Calculated properties

When Pd₃Co (space group P6₃/mmc, hexagonal) ((0001) plane strained biaxially by +0.75%) is calculated with MEAM (force field), the cell volume per atom is 14 Å^3/atom.

We ran HSE06+D3 on SiSe₂ (space group P3̄m1, trigonal) ((0001) plane strained biaxially by +1.5%) and found that its cell volume per atom is 22 Å^3/atom. Experiment gives unstrained SiSe2 (Ibam) a volume of 28.25 Å³/atom (diffraction).

We ran PET-OMat-S (machine-learned potential) on Zn2Gd (space group Fd-3m) (-1% uniaxial strain along [110]) and found that its cell volume per atom is 20 Å^3/atom.

We ran r²SCAN on Y₂Pd₆Al (space group C2/m, monoclinic) and found that its cell volume per atom is 18 Å^3/atom.

We ran MACE-MPA-0 (machine-learned potential) on TaTiSi (space group P4/nmm, tetragonal) and found that its cell volume per atom is 17 Å^3/atom.

We ran r²SCAN+D3(BJ) on C₆H₆O₄ (space group P2₁, monoclinic) (at 2 GPa) and found that its cell volume per atom is 8 Å^3/atom. Experiment gives C6H6O4 (P21) at ambient pressure a volume of 9.73 Å³/atom (173 K, diffraction).

We ran r²SCAN+rVV10 on InGeTe₃ (space group P3̄1m, trigonal) ((0001) plane strained biaxially by +0.5%) and found that its cell volume per atom is 32 Å^3/atom.

We ran HSE06 on Pb₂NbIrO₆ (space group Fm3̄m, cubic) and found that its cell volume per atom is 13 Å^3/atom.

We ran SevenNet-l3i5 (machine-learned potential) on MnFe₈Ni₃ (space group Pmmm, orthorhombic) (at 2.5 GPa) and found that its cell volume per atom is 11 Å^3/atom.

When TaWB (space group P4/mbm, tetragonal) is calculated with LDA, the cell volume per atom is 13 Å^3/atom.

When Ni₄AuIn (space group C2/m, monoclinic) is calculated with vdW-DF-C09, the cell volume per atom is 13 Å^3/atom.

We ran r²SCAN+D3(BJ) on MoSeTe (space group C2/m, monoclinic) and found that its cell volume per atom is 23 Å^3/atom.

We ran PBEsol on Au₈AgSn₂ (space group C2/m, monoclinic) (-0.5% uniaxial strain parallel to [100]) and found that its cell volume per atom is 18 Å^3/atom.

When Hf₂SnGeO₈ (space group Pmmn, orthorhombic) is calculated with SevenNet-0 (machine-learned potential), the cell volume per atom is 12 Å^3/atom.

When UPtCu4 (space group F-43m) is calculated with MACE-MPA-0 (machine-learned potential), the cell volume per atom is 15 Å^3/atom.

We ran PBEsol on Ti₃Ga₂ (space group P4/mbm, tetragonal) and found that its cell volume per atom is 16 Å^3/atom.

We ran PET-OMat-S (machine-learned potential) on Sn2Pb2SSeTe2 (space group R3m) and found that its cell volume per atom is 31 Å^3/atom.

We ran r²SCAN on BaAgPO₄ (space group P4̄2₁m, tetragonal) and found that its cell volume per atom is 18 Å^3/atom.

When Hf4FeCu3 (space group P4/mmm) is calculated with r²SCAN, the cell volume per atom is 16 Å^3/atom.

We ran LAK on Zr4NiGa (space group P4/mcc) (at 6 GPa) and found that its cell volume per atom is 19 Å^3/atom.

We ran MACE-MPA-0+D3(BJ) (machine-learned potential) on In₃GaTeSe₂S (space group P2/m, monoclinic) and found that its cell volume per atom is 29 Å^3/atom.

When Zr₂Ti₄GeAs₂ (space group Amm2, orthorhombic) is calculated with r²SCAN, the cell volume per atom is 18 Å^3/atom.

When Y3Mg4Al2 (space group C2/m) is calculated with r²SCAN, the cell volume per atom is 24 Å^3/atom.

When RePd12 (space group Im-3) is calculated with GFN1-xTB (tight binding), the cell volume per atom is 16 Å^3/atom.

When Zn₈Sn (space group I4/mmm, tetragonal) is calculated with MS1, the cell volume per atom is 16 Å^3/atom.

We ran LAK on CsZnH₃ (space group Pm3̄m, cubic) and found that its cell volume per atom is 14 Å^3/atom.

When BiSbO₂Se (space group Cmmm, orthorhombic) ((001) plane strained biaxially by -2.25%) is calculated with PBEsol, the cell volume per atom is 17 Å^3/atom.

When SnHgSe2 (space group I-42d) is calculated with PET-MAD-S 1.6 (machine-learned potential), the cell volume per atom is 34 Å^3/atom.

We ran PET-OMat-S (machine-learned potential) on WPt2Co (space group Cmcm) (at 2 GPa) and found that its cell volume per atom is 14 Å^3/atom.

When Ta3NbMo2 (space group I4/mmm) is calculated with MACE-MPA-0 (machine-learned potential), the cell volume per atom is 17 Å^3/atom.

When Nb6FeBi2 (space group P-62m) (-3% biaxial strain in the (11-20) plane) is calculated with r²SCAN, the cell volume per atom is 18 Å^3/atom.

We ran HSE06 on ZnRhSi₂ (space group P4/nmm, tetragonal) (+3% uniaxial strain parallel to [010]) and found that its cell volume per atom is 15 Å^3/atom.